| Compound | Symmetry | System | Functional | Remark | Result | experiment |
|---|---|---|---|---|---|---|
| LiNH2O3 | P21/c | - | optB88-vdW | doubtful | orientationally averaged effective hole mass (harmonic average) 6.408 m₀ | - |
| Gd2O2Se | I4/mmm | - | DFT-PBEsol | - | average volume per atom 17.7 A^3/atom | Gd2O2Se (P-3m1): volume = 17.81 Å³/atom (diffraction) |
| ordered Sn0.5Ge0.5Te0.5Se0.5 | - | two-dimensional structure | RPBE | doubtful | ionization energy 3.96 eV | - |
| r-BN | R3m | sheet, 1 layer | hybrid DFT (HSE06) | - | electron affinity 1.00 eV | BN (cubic, F-43m): electron affinity = -0.3 eV |